compound, symmetry, theory, calculated electronic band gap [eV], measured
orthorhombic KTlS, Pnma, G0W0 with spin-orbit coupling, 2.87, -
alpha-germanium selenide, -, HSE06 hybrid DFT, 1.38, "band gap = 1.0 eV (single crystal, optical absorption)"